Relaxed structures from a DFT study of vanadium (V, which isn't a vacancy) on Te's site in TeO2 (P41212)

They can include metastable forms and reference structures, such as a clean host or a free molecule. Learned potentials proposed many of the starting structures, and made any amorphous part.

A periodic cell (O32Te15V, charge +1), relaxed in r2SCAN with forces of up to 0.14 eV/Å left:
48
Lattice="-9.6885 0 0 0 -9.6885 0 -4.8443 -4.8443 7.7035" pbc="T T T"
Te -4.719 -9.554 0.004
V -9.315 -9.313 0
Te -4.671 -4.672 0
O -3.076 -6.03 0.484
O -7.868 -5.935 0.529
O -8.514 -1.195 0.544
O -3.161 -1.177 0.472
O -8.91 -8.346 1.285
O -4.146 -8.438 1.405
O -4.102 -3.595 1.432
O -9.071 -3.638 1.475
Te -2.564 -7.131 1.924
Te -2.561 -2.252 1.905
Te -7.598 -2.244 1.876
Te -7.255 -6.981 1.967
O -6.212 -10.364 2.43
O -10.961 -10.266 2.383
O -6.031 -5.454 2.44
O -10.977 -5.528 2.461
O -3.692 -11.435 3.318
O -8.471 -6.559 3.333
O -3.707 -6.618 3.333
O -8.612 -11.441 3.371
Te -9.839 -9.756 3.797
Te -5.048 -9.892 3.851
Te -9.833 -4.99 3.853
Te -4.912 -4.993 3.906
O -6.597 -3.763 4.331
O -11.462 -8.55 4.371
O -6.587 -8.531 4.387
O -11.401 -3.626 4.37
O -10.371 -6.133 5.246
O -5.522 -11.052 5.274
O -10.3 -10.874 5.264
O -5.421 -6.111 5.324
Te -11.826 -12.1 5.738
Te -7.09 -12.438 5.826
Te -11.973 -7.409 5.781
Te -7.095 -7.402 5.802
O -8.479 -4.228 6.23
O -13.281 -8.992 6.299
O -8.437 -8.946 6.272
O -13.186 -4.066 6.423
O -6.037 -13.349 7.157
O -10.776 -12.711 7.174
O -6.02 -8.004 7.232
O -10.873 -7.92 7.222
Te -14.398 -9.564 7.699

A periodic cell (O32Te15V, charge -1), relaxed in r2SCAN with forces of up to 0.19 eV/Å left:
48
Lattice="-9.6885 0 0 0 -9.6885 0 -4.8443 -4.8443 7.7035" pbc="T T T"
V -9.031 -9.492 0.085
O -3.052 -5.999 0.432
O -7.983 -6.064 0.478
O -7.917 -1.183 0.484
O -3.334 -1.238 0.546
O -4.159 -8.389 1.359
O -8.959 -3.618 1.355
O -8.941 -8.406 1.459
O -4.133 -3.666 1.463
Te -2.566 -7.114 1.883
Te -7.384 -7.059 1.969
Te -7.448 -2.309 1.978
Te -2.611 -2.226 1.961
O -6.146 -5.39 2.334
O -6.256 -10.345 2.519
O -10.953 -5.492 2.452
O -11.243 -10.264 2.636
O -8.792 -11.456 3.146
O -3.709 -6.566 3.239
O -3.843 -11.503 3.33
O -8.497 -6.509 3.388
Te -9.878 -9.809 3.836
Te -5.066 -4.875 3.808
Te -5.043 -9.795 3.855
Te -9.859 -4.91 3.862
O -6.625 -3.597 4.219
O -11.456 -3.579 4.323
O -6.652 -8.543 4.394
O -11.389 -8.407 4.388
O -5.551 -6.171 5.056
O -10.372 -10.865 5.309
O -5.428 -10.877 5.335
O -10.404 -6 5.298
Te -11.996 -12.15 5.75
Te -11.984 -7.361 5.813
Te -7.089 -7.334 5.784
Te -7.047 -12.245 5.865
O -13.23 -9 6.259
O -8.458 -8.883 6.299
O -8.463 -4.19 6.254
O -13.352 -3.979 6.261
O -5.964 -7.985 7.144
O -10.919 -12.772 7.164
O -10.874 -7.918 7.235
Te -14.395 -9.548 7.644
O -5.69 -5.186 7.628
Te -9.583 -14.365 7.666
Te -9.529 -9.535 7.688

A periodic cell (O32Te15V, charge -1, atomic moments summing to 1.8 μB), relaxed in r2SCAN with forces of up to 0.17 eV/Å left:
48
Lattice="-9.6885 0 0 0 -9.6885 0 -4.8443 -4.8443 7.7035" pbc="T T T"
Te -9.552 -4.742 0.002
Te -4.689 -4.687 0.007
O -8.002 -6.04 0.519
O -3.096 -6.025 0.516
O -8.256 -1.223 0.488
O -3.111 -1.152 0.493
O -4.153 -8.434 1.408
O -4.131 -3.57 1.408
O -8.95 -8.421 1.522
O -9.016 -3.656 1.455
Te -7.495 -7.223 1.933
Te -2.558 -7.145 1.939
Te -7.519 -2.253 1.866
Te -2.536 -2.251 1.918
O -10.983 -10.317 2.426
O -6.174 -10.32 2.446
O -10.923 -5.541 2.436
O -6.077 -5.482 2.451
O -8.595 -11.453 3.333
O -3.714 -11.435 3.301
O -8.503 -6.588 3.415
O -3.671 -6.608 3.351
Te -9.811 -9.817 3.825
Te -9.801 -4.985 3.847
Te -5.01 -9.841 3.851
Te -4.983 -4.963 3.853
O -11.365 -3.593 4.268
O -11.441 -8.51 4.372
O -6.574 -8.527 4.414
O -6.603 -3.707 4.361
O -5.496 -10.99 5.268
O -10.309 -10.9 5.271
O -10.403 -6.056 5.279
O -5.466 -6.075 5.329
Te -11.961 -12.256 5.739
Te -7.087 -12.336 5.838
Te -11.994 -7.4 5.78
Te -7.078 -7.361 5.808
O -13.176 -4.103 6.156
O -13.269 -9.007 6.31
O -8.414 -8.958 6.315
O -8.437 -4.194 6.274
O -5.993 -12.986 7.211
O -10.824 -12.801 7.16
O -10.874 -7.925 7.207
O -5.987 -7.94 7.229
V -14.182 -14.22 7.6
Te -9.559 -14.393 7.702

A periodic cell (O32Te15V, charge -3), relaxed in r2SCAN with forces of up to 0.29 eV/Å left:
48
Lattice="-9.6885 0 0 0 -9.6885 0 -4.8443 -4.8443 7.7035" pbc="T T T"
Te -4.528 -4.73 0.065
V -9.439 -9.102 0.277
O -0.981 -7.966 0.42
O -3.095 -1.08 0.426
O -0.378 -0.93 0.382
O -2.977 -6.051 0.519
O -7.998 -6.237 0.554
O -8.926 -3.742 1.34
O -4.139 -8.388 1.359
O -3.84 -3.611 1.37
O -8.468 -8.738 1.747
Te -7.473 -2.187 1.692
Te -2.329 -2.031 1.844
Te -7.237 -7.158 2.035
Te -2.495 -7.145 1.999
O -5.966 -5.418 2.333
O -6.089 -10.261 2.355
O -10.817 -5.566 2.452
O -11.246 -10.09 2.721
O -8.927 -11.464 2.986
O -3.71 -11.446 3.15
O -3.654 -6.456 3.338
O -8.359 -6.521 3.428
Te -4.865 -9.837 3.703
Te -9.734 -9.931 3.891
Te -9.773 -4.933 3.89
Te -5.01 -4.896 3.874
O -6.698 -3.84 4.242
O -6.578 -8.549 4.311
O -11.488 -3.755 4.396
O -11.294 -8.419 4.528
O -5.374 -10.975 5.116
O -5.506 -6.186 5.167
O -10.372 -11.033 5.272
O -10.287 -6.04 5.322
Te -7.064 -12.22 5.635
Te -7.047 -7.425 5.737
Te -12.047 -12.293 5.795
Te -11.9 -7.392 5.925
O -8.544 -4.081 6.205
O -13.12 -9.065 6.324
O -8.4 -9.029 6.252
O -13.361 -13.715 6.425
O -5.956 -8.176 7.074
O -10.927 -12.804 7.227
O -10.755 -7.915 7.329
Te -14.335 -9.669 7.643
Te -9.554 -14.352 7.655

A periodic cell (O32Te15V, charge -3, atomic moments summing to 1.6 μB), relaxed in r2SCAN with forces of up to 0.25 eV/Å left:
48
Lattice="-9.6885 0 0 0 -9.6885 0 -4.8443 -4.8443 7.7035" pbc="T T T"
V -9.139 -9.495 0.016
O -3.041 -5.988 0.418
O -7.868 -1.183 0.415
O -7.949 -6.052 0.498
O -3.377 -1.212 0.561
O -8.909 -3.62 1.335
O -4.155 -8.358 1.359
O -4.075 -3.654 1.446
O -8.927 -8.358 1.51
Te -2.536 -7.095 1.877
Te -7.429 -2.276 1.902
Te -2.568 -2.18 1.943
Te -7.438 -7.16 1.955
O -10.889 -5.515 2.445
O -6.084 -5.394 2.357
O -6.206 -10.263 2.489
O -11.244 -10.226 2.675
O -8.767 -11.397 3.096
O -3.82 -11.484 3.307
O -3.627 -6.558 3.265
O -8.457 -6.483 3.416
Te -5.002 -9.756 3.844
Te -5.035 -4.851 3.809
Te -9.839 -9.772 3.858
Te -9.809 -4.883 3.863
O -6.601 -3.682 4.315
O -11.426 -3.537 4.274
O -6.628 -8.517 4.402
O -11.347 -8.374 4.431
O -5.465 -6.198 5.065
O -5.418 -10.876 5.292
O -10.304 -10.849 5.308
O -10.397 -5.942 5.312
Te -12.063 -12.164 5.726
Te -11.991 -7.326 5.845
Te -7.037 -7.295 5.793
Te -7.009 -12.241 5.906
O -13.404 -13.545 6.144
O -13.237 -8.972 6.269
O -8.485 -8.835 6.284
O -8.495 -4.133 6.287
O -10.985 -12.785 7.158
O -5.997 -8.044 7.156
O -10.875 -7.895 7.277
Te -9.63 -14.344 7.679
Te -14.379 -9.618 7.655
Te -9.527 -9.507 7.685
O -5.756 -5.362 7.682

A periodic cell (O32Te15V, charge -2, atomic moments summing to 0.9 μB), relaxed in r2SCAN with forces of up to 0.27 eV/Å left:
48
Lattice="-9.6885 0 0 0 -9.6885 0 -4.8443 -4.8443 7.7035" pbc="T T T"
V -9.15 -9.501 0.02
O -0.902 -0.552 0.007
O -3.04 -5.998 0.422
O -7.869 -1.181 0.435
O -7.963 -6.036 0.495
O -3.387 -1.214 0.561
O -8.953 -3.609 1.341
O -4.165 -8.366 1.355
O -4.078 -3.662 1.445
O -8.943 -8.356 1.499
Te -2.555 -7.111 1.875
Te -7.449 -2.276 1.924
Te -2.588 -2.185 1.947
Te -7.455 -7.154 1.95
O -10.899 -5.509 2.431
O -6.108 -5.401 2.356
O -6.237 -10.312 2.523
O -11.284 -10.224 2.688
O -8.801 -11.425 3.105
O -3.847 -11.51 3.312
O -3.642 -6.58 3.262
O -8.477 -6.513 3.419
Te -5.044 -4.875 3.801
Te -9.864 -9.791 3.855
Te -5.016 -9.79 3.857
Te -9.827 -4.906 3.858
O -6.587 -3.659 4.302
O -11.418 -3.556 4.272
O -6.627 -8.538 4.398
O -11.35 -8.375 4.424
O -5.481 -6.201 5.072
O -10.321 -10.858 5.312
O -5.409 -10.878 5.333
O -10.404 -5.955 5.314
Te -12.047 -12.186 5.725
Te -11.98 -7.343 5.841
Te -7.045 -7.316 5.784
Te -6.997 -12.271 5.913
O -13.373 -3.901 6.156
O -13.215 -8.991 6.271
O -8.468 -8.861 6.287
O -8.476 -4.157 6.273
O -5.974 -8.05 7.139
O -10.949 -12.772 7.152
O -10.867 -7.899 7.262
Te -9.615 -14.343 7.667
Te -14.367 -9.583 7.654
Te -9.517 -9.52 7.686

A periodic cell (O32Te15V, charge -2, atomic moments summing to 2.7 μB), relaxed in r2SCAN with forces of up to 0.24 eV/Å left:
48
Lattice="-9.6885 0 0 0 -9.6885 0 -4.8443 -4.8443 7.7035" pbc="T T T"
Te -9.554 -4.76 0.014
Te -4.695 -4.693 0.014
V -9.544 -9.517 0.054
O -8.028 -6.051 0.512
O -3.103 -6.004 0.533
O -8.069 -1.24 0.485
O -3.071 -1.121 0.468
O -4.185 -8.413 1.383
O -9.007 -3.661 1.446
O -4.128 -3.533 1.378
O -9.002 -8.387 1.621
Te -7.54 -7.243 1.943
Te -2.558 -7.16 1.929
Te -7.441 -2.287 1.866
Te -2.501 -2.226 1.881
O -10.88 -10.327 2.332
O -6.124 -10.33 2.448
O -10.887 -5.584 2.421
O -6.044 -5.45 2.431
O -8.539 -11.467 3.324
O -3.647 -11.385 3.282
O -3.656 -6.598 3.343
O -8.444 -6.521 3.456
Te -9.77 -9.852 3.833
Te -4.985 -9.834 3.861
Te -9.829 -4.98 3.866
Te -4.996 -4.937 3.872
O -11.445 -3.695 4.274
O -6.587 -8.563 4.428
O -11.459 -8.527 4.356
O -6.632 -3.741 4.402
O -5.462 -11.019 5.24
O -10.329 -10.946 5.215
O -10.393 -6.093 5.284
O -5.497 -6.115 5.296
Te -12.133 -12.421 5.767
Te -7.145 -12.301 5.839
Te -12.006 -7.415 5.765
Te -7.094 -7.371 5.8
O -13.319 -4.151 6.132
O -8.549 -4.144 6.243
O -13.293 -9.015 6.304
O -8.418 -8.979 6.318
O -10.946 -12.899 7.203
O -10.883 -7.965 7.185
O -5.999 -7.925 7.231
O -6.138 -12.935 7.25
Te -9.614 -14.391 7.698

A periodic cell (O32Te15V, atomic moments summing to 0.9 μB), relaxed in r2SCAN with forces of up to 0.16 eV/Å left:
48
Lattice="-9.6885 0 0 0 -9.6885 0 -4.8443 -4.8443 7.7035" pbc="T T T"
Te -4.713 -9.559 0.005
Te -4.686 -4.687 0
O -7.932 -5.978 0.528
O -3.08 -6.037 0.491
O -3.137 -1.171 0.486
O -8.33 -1.134 0.534
O -8.94 -8.355 1.445
O -4.147 -8.438 1.407
O -9.054 -3.609 1.446
O -4.119 -3.595 1.417
Te -2.556 -7.143 1.926
Te -2.551 -2.253 1.916
Te -7.55 -2.231 1.867
Te -7.357 -7.074 1.956
O -10.988 -10.31 2.43
O -6.185 -10.342 2.43
O -10.944 -5.538 2.446
O -6.064 -5.473 2.431
O -3.717 -11.448 3.309
O -3.687 -6.613 3.329
O -8.589 -11.443 3.356
O -8.469 -6.553 3.386
Te -9.834 -9.798 3.826
Te -5.03 -9.873 3.852
Te -9.826 -4.981 3.853
Te -4.955 -4.991 3.876
O -6.598 -3.743 4.346
O -11.396 -3.622 4.319
O -6.602 -8.558 4.396
O -11.456 -8.528 4.375
O -5.501 -11.027 5.275
O -10.317 -10.906 5.272
O -10.382 -6.098 5.262
O -5.467 -6.14 5.276
Te -11.918 -12.199 5.749
Te -7.078 -12.392 5.833
Te -11.986 -7.399 5.78
Te -7.097 -7.393 5.79
O -13.281 -8.992 6.298
O -8.437 -8.963 6.289
O -8.452 -4.21 6.259
O -13.191 -4.098 6.26
O -5.978 -13.173 7.165
O -10.819 -12.774 7.175
O -6.013 -7.979 7.218
O -10.879 -7.924 7.214
V -14.112 -14.109 7.702
Te -14.403 -9.556 7.699

A periodic cell (O32Te15V, charge -1, atomic moments summing to 1.8 μB), relaxed in r2SCAN with forces of up to 0.25 eV/Å left:
48
Lattice="-9.6885 0 0 0 -9.6885 0 -4.8443 -4.8443 7.7035" pbc="T T T"
O -8.293 -1.316 0.434
O -8.001 -6.099 0.492
O -3.117 -6.077 0.499
O -3.124 -1.222 0.477
O -8.944 -8.52 1.424
O -4.143 -8.494 1.411
O -4.158 -3.628 1.399
O -8.995 -3.739 1.458
Te -7.545 -2.293 1.845
Te -7.538 -7.308 1.905
Te -2.578 -7.165 1.943
Te -2.563 -2.315 1.919
O -11.043 -10.37 2.449
O -10.987 -5.532 2.432
O -6.221 -10.326 2.451
O -6.137 -5.569 2.533
O -8.637 -11.506 3.299
O -3.769 -11.505 3.281
O -8.623 -6.698 3.344
O -3.696 -6.657 3.361
Te -9.826 -9.852 3.799
Te -5.019 -9.875 3.831
Te -9.804 -5.036 3.817
Te -5 -4.983 3.863
O -11.307 -3.575 4.25
O -6.611 -3.705 4.334
O -11.438 -8.536 4.355
O -6.513 -8.483 4.412
O -5.53 -10.991 5.266
O -10.287 -10.891 5.287
O -10.428 -6.076 5.266
O -5.438 -6.005 5.438
Te -11.944 -12.292 5.737
Te -7.103 -12.358 5.827
Te -12.002 -7.428 5.761
Te -7.053 -7.377 5.833
O -13.128 -4.152 6.104
O -13.268 -9.052 6.299
O -8.39 -8.973 6.304
O -8.424 -4.244 6.27
O -5.974 -13.019 7.164
O -10.801 -12.825 7.159
O -10.865 -7.961 7.177
O -5.976 -7.969 7.25
V -14.206 -14.316 7.493
Te -9.553 -14.431 7.693
Te -14.391 -9.642 7.689
Te -9.535 -9.562 7.672

A periodic cell (O32Te15V, charge -3), relaxed in r2SCAN with forces of up to 0.24 eV/Å left:
48
Lattice="-9.6885 0 0 0 -9.6885 0 -4.8443 -4.8443 7.7035" pbc="T T T"
O -1.155 -8.91 0.097
O -7.925 -6.165 0.374
O -3.043 -6.023 0.435
O -7.895 -1.164 0.442
O -3.107 -1.174 0.459
O -4.15 -8.414 1.321
O -4.082 -3.553 1.277
O -8.859 -3.684 1.382
O -8.693 -8.568 1.452
Te -7.349 -7.104 1.907
Te -2.611 -7.112 1.911
Te -2.614 -2.288 1.905
Te -7.397 -2.222 1.899
O -6.175 -5.318 2.158
O -11.134 -10.276 2.545
O -10.991 -5.463 2.46
O -6.271 -10.148 2.611
O -8.773 -11.426 3.082
O -3.849 -11.468 3.216
O -3.792 -6.609 3.263
O -8.53 -6.506 3.27
Te -9.822 -9.805 3.802
Te -4.913 -9.683 3.825
Te -9.826 -4.929 3.837
Te -5.295 -4.933 3.825
O -6.792 -3.481 4.088
O -11.432 -8.465 4.417
O -11.492 -3.651 4.377
O -6.123 -8.168 4.529
O -10.333 -10.915 5.234
O -5.411 -10.791 5.264
O -10.358 -6.037 5.263
Te -7.049 -12.108 5.723
Te -12 -12.166 5.76
Te -12.007 -7.346 5.803
Te -6.613 -6.978 5.954
O -8.511 -8.813 6.118
O -8.464 -4.141 6.187
O -13.461 -13.466 6.325
O -13.307 -8.929 6.282
O -4.997 -6.171 6.604
O -10.891 -12.83 7.142
O -10.912 -7.914 7.222
O -6.192 -8.297 7.347
Te -9.482 -9.473 7.528
Te -9.52 -14.387 7.606
V -14.16 -14.316 7.692
Te -14.398 -9.591 7.688

A periodic cell (O32Te15V, charge -3, atomic moments summing to 1.8 μB), relaxed in r2SCAN with forces of up to 0.20 eV/Å left:
48
Lattice="-9.6885 0 0 0 -9.6885 0 -4.8443 -4.8443 7.7035" pbc="T T T"
V -9.481 -9.461 0.021
Te -9.556 -4.727 0.023
O -7.915 -6.054 0.373
O -3.099 -6.018 0.487
O -3.052 -1.115 0.456
O -7.978 -1.089 0.552
O -4.101 -3.482 1.255
O -4.141 -8.442 1.381
O -8.936 -8.315 1.441
O -8.928 -3.618 1.426
Te -7.439 -7.128 1.871
Te -2.57 -7.134 1.905
Te -2.555 -2.281 1.864
Te -7.394 -2.198 1.906
O -6.135 -5.314 2.139
O -10.9 -10.273 2.34
O -10.969 -5.5 2.453
O -6.147 -10.219 2.555
O -3.699 -11.443 3.246
O -8.539 -11.402 3.327
O -3.731 -6.684 3.301
O -8.485 -6.468 3.311
Te -9.789 -9.771 3.806
Te -5.24 -5.131 3.822
Te -9.818 -4.933 3.839
Te -4.912 -9.772 3.912
O -11.392 -3.65 4.317
O -6.719 -3.649 4.336
O -11.464 -8.468 4.367
O -6.219 -8.354 4.554
O -10.329 -10.874 5.185
O -5.459 -10.977 5.275
O -10.364 -6.062 5.259
Te -12.078 -12.343 5.782
Te -7.108 -12.259 5.823
Te -12.013 -7.329 5.755
Te -6.73 -7.066 5.917
O -8.525 -8.879 6.148
O -8.475 -4.157 6.246
O -13.179 -4.096 6.243
O -13.373 -8.892 6.286
O -5.236 -6.051 6.549
O -6.048 -12.96 7.18
O -10.809 -12.795 7.166
O -10.952 -7.896 7.2
O -6.222 -8.268 7.364
Te -9.538 -9.47 7.564
Te -9.575 -14.378 7.674

A periodic cell (O32Te15V, charge -2, atomic moments summing to 0.9 μB), relaxed in r2SCAN with forces of up to 0.26 eV/Å left:
48
Lattice="-9.6885 0 0 0 -9.6885 0 -4.8443 -4.8443 7.7035" pbc="T T T"
Te -9.534 -4.736 0.002
O -7.911 -6.079 0.401
O -3.082 -6.001 0.461
O -3.135 -1.158 0.493
O -7.957 -1.08 0.478
O -8.969 -8.424 1.333
O -4.124 -3.522 1.308
O -4.136 -8.424 1.369
O -8.922 -3.618 1.398
Te -7.41 -7.14 1.887
Te -2.565 -7.129 1.878
Te -2.582 -2.276 1.913
Te -7.413 -2.184 1.873
O -6.141 -5.468 2.231
O -11.025 -10.292 2.441
O -10.965 -5.487 2.443
O -6.173 -10.217 2.518
O -3.745 -11.465 3.294
O -8.594 -11.403 3.268
O -3.714 -6.694 3.291
O -8.526 -6.558 3.296
Te -9.824 -9.778 3.799
Te -9.809 -4.955 3.825
Te -4.949 -9.771 3.884
Te -5.176 -5.162 3.871
O -6.668 -3.677 4.324
O -11.346 -3.597 4.296
O -11.443 -8.479 4.38
O -6.294 -8.334 4.509
O -10.296 -10.863 5.241
O -5.484 -10.93 5.275
O -10.374 -6.051 5.256
Te -11.988 -12.272 5.754
Te -7.069 -12.281 5.802
Te -11.997 -7.333 5.757
Te -6.835 -7.136 5.931
O -8.48 -8.773 6.175
O -13.141 -4.091 6.218
O -13.346 -8.909 6.271
O -8.415 -4.191 6.269
O -5.475 -5.858 6.808
O -10.794 -12.772 7.149
O -5.939 -12.86 7.161
O -10.927 -7.899 7.196
O -6.172 -8.253 7.323
V -14.23 -14.272 7.606
Te -9.509 -9.453 7.577
Te -9.557 -14.386 7.674

A periodic cell (O32Te15V, charge -2, atomic moments summing to 2.6 μB), relaxed in r2SCAN with forces of up to 0.15 eV/Å left:
48
Lattice="-9.6885 0 0 0 -9.6885 0 -4.8443 -4.8443 7.7035" pbc="T T T"
Te -9.519 -4.76 0.037
O -7.902 -6.075 0.408
O -3.062 -6.031 0.449
O -8.071 -1.164 0.467
O -3.032 -1.16 0.471
O -4.083 -3.539 1.302
O -8.935 -8.401 1.389
O -4.114 -8.435 1.382
O -8.882 -3.679 1.455
Te -7.488 -7.222 1.868
Te -2.527 -7.127 1.883
Te -2.558 -2.269 1.943
Te -7.452 -2.194 1.878
O -6.079 -5.346 2.244
O -10.996 -10.275 2.424
O -10.934 -5.487 2.419
O -6.255 -10.139 2.576
O -3.802 -11.432 3.249
O -8.617 -11.436 3.288
O -3.67 -6.589 3.271
O -8.518 -6.544 3.307
Te -9.815 -9.782 3.828
Te -9.793 -4.962 3.831
Te -5.04 -4.975 3.752
Te -4.971 -9.721 3.893
O -11.359 -3.612 4.29
O -6.613 -3.641 4.334
O -11.457 -8.479 4.375
O -6.202 -8.182 4.569
O -10.292 -10.858 5.257
O -5.527 -10.874 5.29
O -10.376 -6.053 5.26
Te -12.054 -12.342 5.77
Te -7.101 -12.258 5.805
Te -12.001 -7.354 5.777
Te -6.889 -7.164 6.045
O -13.216 -4.096 6.134
O -8.439 -8.898 6.208
O -13.337 -8.916 6.31
O -5.382 -5.972 6.309
O -8.445 -4.167 6.253
O -10.838 -12.85 7.176
O -6.025 -12.911 7.176
O -10.899 -7.914 7.198
O -6.16 -8.191 7.471
V -14.364 -14.333 7.603
Te -9.512 -9.5 7.596
Te -9.552 -14.379 7.679

A periodic cell (O64Te31V, charge +1), relaxed in r2SCAN with forces of up to 0.11 eV/Å left:
96
Lattice="0 9.6885 -7.7035 9.6885 0 -7.7035 -9.6885 0 -7.7035" pbc="T T T"
O -1.28 9.109 -20.741
O 1.052 7.91 -19.75
Te -0.192 9.583 -19.278
O -1.729 5.953 -18.707
O 4.114 8.432 -17.898
O -0.728 8.468 -17.861
Te 2.563 7.134 -17.353
Te -2.273 7.11 -17.33
O -3.595 5.521 -16.822
O 1.277 5.518 -16.827
O -1.142 6.588 -15.91
O 3.705 6.613 -15.945
Te -4.71 4.978 -15.407
Te 0.173 5.013 -15.391
O -3.075 3.677 -14.921
O 1.842 3.777 -14.878
O -8.514 8.498 -14.874
O -3.101 8.546 -14.905
O 6.57 8.523 -14.931
O 1.766 8.557 -14.894
O 0.785 1.36 -14.122
O -4.167 6.092 -13.992
O 5.561 6.143 -13.986
O 0.688 6.152 -13.983
Te -2.568 2.583 -13.477
Te -7.617 7.438 -13.535
Te -2.58 7.416 -13.483
Te 2.309 7.428 -13.49
Te 7.155 7.449 -13.499
Te 2.435 2.726 -13.437
O -6.111 4.203 -12.988
O -1.256 4.184 -12.961
O 3.658 4.253 -12.953
O -6.249 9.045 -13.025
O -1.223 8.962 -12.952
O 3.594 9.04 -12.963
O -3.701 3.139 -12.09
O 1.219 3.177 -12.079
O -3.738 7.959 -12.108
O 6.036 7.959 -12.066
O 6.008 3.083 -12.027
O 1.204 7.936 -12.044
Te -0.137 4.745 -11.555
Te -4.968 4.791 -11.624
Te -5.074 9.549 -11.629
Te 4.744 9.553 -11.556
Te 9.548 4.616 -11.482
Te 4.79 4.721 -11.488
Te -0.107 9.498 -11.536
O -1.752 1.207 -11.067
O 3.072 1.197 -11.061
O -6.605 6.011 -11.086
O -6.511 1.222 -11.032
O -1.728 6.04 -11.046
O 3.139 5.991 -11.022
O -5.437 3.661 -10.157
O 9.043 3.442 -10.085
O -0.651 3.598 -10.147
O 4.202 3.58 -10.123
O -0.58 8.413 -10.071
O 4.182 8.436 -10.148
Te -6.962 2.436 -9.673
Te 7.437 2.074 -9.576
Te -2.261 2.311 -9.62
Te 2.556 2.289 -9.617
Te 2.583 7.122 -9.634
Te -2.24 7.157 -9.611
O 6.033 0.62 -9.178
O -3.535 0.688 -9.128
O 1.272 0.689 -9.124
O 1.263 5.545 -9.094
O -3.544 5.561 -9.126
O -8.326 0.786 -8.986
O 8.499 1.18 -8.238
O 3.684 1.743 -8.21
O -5.908 1.844 -8.233
O -1.131 1.768 -8.217
O -1.164 6.57 -8.18
O 3.679 6.614 -8.19
Te 4.962 0.124 -7.694
Te -4.675 0.173 -7.721
Te 0.152 0.153 -7.704
V -9.303 0.386 -7.704
Te -4.657 5.032 -7.704
Te 0.124 4.961 -7.714
O -3.076 3.703 -7.167
O 1.742 3.683 -7.197
O -4.17 1.275 -6.284
O 0.688 1.271 -6.283
O 5.545 1.261 -6.313
O 0.62 6.031 -6.229
Te -2.556 2.563 -5.758
Te 2.288 2.556 -5.789
O -1.259 4.116 -5.212
O 1.194 3.072 -4.347
O -1.778 1.056 -3.362

A periodic cell (O64Te31V, charge -1, atomic moments summing to 1.8 μB), relaxed in r2SCAN:
96
Lattice="0 9.6885 -7.7035 9.6885 0 -7.7035 -9.6885 0 -7.7035" pbc="T T T"
O -1.298 9.05 -20.747
O 1.071 7.915 -19.772
Te 4.625 9.538 -19.31
Te -0.167 9.552 -19.321
O -1.736 5.967 -18.72
O 4.104 8.413 -17.89
O -0.739 8.451 -17.892
Te -2.281 7.126 -17.335
Te 2.537 7.104 -17.345
O -3.581 5.516 -16.808
O 1.254 5.493 -16.81
O -1.148 6.622 -15.923
O 3.675 6.591 -15.934
Te -4.711 4.985 -15.414
Te 0.134 4.964 -15.392
O -3.098 3.669 -14.903
O 1.676 3.662 -14.899
O -8.286 8.449 -14.922
O -3.09 8.535 -14.892
O 1.72 8.512 -14.879
O 6.56 8.508 -14.926
O -4.185 6.101 -14
O 0.669 6.094 -13.979
O 5.525 6.116 -14.004
O 0.703 1.28 -13.912
Te -2.56 2.55 -13.484
Te 2.157 2.467 -13.494
Te -7.549 7.422 -13.544
Te -2.583 7.404 -13.475
Te 2.266 7.392 -13.466
Te 7.125 7.415 -13.495
O -6.133 4.149 -12.964
O -1.271 4.161 -12.955
O 3.58 4.229 -12.987
O -6.213 9.042 -13.019
O 3.572 9.008 -12.982
O -1.267 8.954 -12.907
O -3.7 3.094 -12.091
O 5.968 3.063 -12.063
O -3.749 7.946 -12.098
O 6.001 7.935 -12.076
O 1.157 3.122 -12.011
O 1.158 7.922 -12.033
Te -4.994 4.707 -11.559
Te -0.131 4.694 -11.553
Te 4.686 4.698 -11.578
Te 4.698 9.555 -11.572
Te 9.529 4.643 -11.514
Te -0.142 9.538 -11.507
O -6.527 1.228 -11.127
O -1.761 1.194 -11.083
O 3.047 1.153 -11.056
O -6.626 5.981 -11.057
O 3.085 6.016 -11.027
O -1.717 6.061 -11.031
O 9.027 3.496 -10.099
O -5.461 3.609 -10.126
O -0.702 3.607 -10.122
O 4.135 3.573 -10.148
O 4.128 8.464 -10.148
O -0.626 8.472 -10.014
Te -7.151 2.244 -9.652
Te 7.415 2.168 -9.577
Te -2.294 2.282 -9.64
Te 2.553 2.29 -9.637
Te -2.266 7.146 -9.597
Te 2.535 7.136 -9.624
O 6.047 0.623 -9.161
O -8.352 0.721 -9.243
O -3.57 0.659 -9.133
O 1.263 0.657 -9.114
O -3.568 5.544 -9.106
O 1.247 5.522 -9.092
O 8.494 1.487 -8.206
O -5.993 1.719 -8.244
O -1.163 1.738 -8.236
O 3.68 1.738 -8.226
O -1.171 6.575 -8.173
O 3.669 6.61 -8.211
V -9.387 0.276 -7.802
Te -4.715 0.14 -7.729
Te 0.132 0.133 -7.711
Te 4.955 0.117 -7.71
Te -4.706 4.987 -7.706
Te 0.113 4.954 -7.7
O -3.102 3.681 -7.184
O 1.726 3.67 -7.197
O 5.521 1.245 -6.314
O -4.191 1.255 -6.309
O 0.656 1.255 -6.295
O 0.623 6.021 -6.23
Te -2.592 2.544 -5.768
Te 2.278 2.549 -5.781
O -1.293 4.123 -5.223
O 1.141 3.054 -4.367
O -1.771 1.104 -3.349
